Simulation summary

When AuGeAs2 in C2/m is calculated with MACE-MPA-0 (machine-learned potential), the bulk modulus is 56 GPa.
We ran SevenNet-0 (machine-learned potential) on SrNb<sub>2</sub>Se<sub>6</sub> in C2/m, #12 and found that its bulk modulus is 38 GPa.
When Ag<sub>2</sub>RbPS<sub>4</sub> in I-42m, #121 is calculated with SOGGA, the bulk modulus is 47 GPa.
Experimentally, InTaO4 (P2/c) has a bulk modulus of 179 GPa (powder, X-ray diffraction under pressure). We ran DFT (r2SCAN) on wolframite InTaO<sub>4</sub> in P2/c, #13 and found that its bulk modulus is 190 GPa.